Computed values

formula & space group & case & functional & result & measured \\
\hline
Cs6AgAuO2 & P-6m2 & - & r2SCAN50 & calculated minimum vertical band gap 4.341 eV & - \\
MgCd2HgTe4 & No. 121 & - & GLLB-SC & calculated minimum vertical band gap 1.540 eV & - \\
Pb4SnSe2Te3 & No. 160 & - & HSE06 hybrid DFT & calculated minimum vertical band gap 0.751 eV & - \\
Mg2CdZnS4 & No. 38 & - & HSE06 hybrid DFT & calculated minimum vertical band gap 3.339 eV & - \\
BeCd3Te4 & No. 156 & - & r2SCAN+D3(BJ)-ATM & calculated minimum vertical band gap 1.512 eV & - \\
Na2TlNbO4 & No. 121 & -1% isotropic strain within the (001) plane & HSE06 hybrid DFT & calculated minimum vertical band gap 4.675 eV & - \\
NaInAs2O7 & C2 & - & r2SCAN+D3(BJ) & calculated minimum vertical band gap 3.468 eV & - \\
Pb3GeS4 & No. 166 & - & HSEsol+SOC & calculated minimum vertical band gap 0.210 eV & - \\
Cu4TiTe4 & No. 121 & +1.5% [110] uniaxial strain & HSE06 hybrid DFT & calculated minimum vertical band gap 1.847 eV & - \\
titanite-type CaSi2O5 & No. 15 & - & HSE06 hybrid DFT & calculated minimum vertical band gap 7.190 eV & - \\
tetragonal GeO2 & - & applied [001]–[110] shear of +1.5% & HSE12s & calculated minimum vertical band gap 4.659 eV; E_strain 1.088 meV/atom; shear stress σs 2.559 GPa & unstrained GeO2 (rutile, P42/mnm): optical gap 5.35 eV (direct-allowed transition) \\
Cr2S3Se & No. 156 & - & r2SCANh & calculated minimum vertical band gap 0.999 eV & - \\
orthorhombic Ba2In2O5 & - & -1.2% [100] uniaxial strain & vdW-DF3-opt2 & calculated minimum vertical band gap 0.903 eV & Ba2In2O5 (Ima2): optical gap 2.94 eV (at an unstated temperature, by diffuse reflectance spectroscopy, on a polycrystal) \\
CdAlAsS & No. 160 & in the CdAlSbS lattice & r2SCAN meta-GGA & calculated minimum vertical band gap 1.140 eV & - \\
AlBNAs & R3m & -2% biaxial strain in the (11-20) plane & r2SCAN meta-GGA & calculated minimum vertical band gap 1.118 eV & - \\
Rb2PoCl6 & No. 87 & - & HSE06 hybrid DFT & calculated minimum vertical band gap 4.504 eV & - \\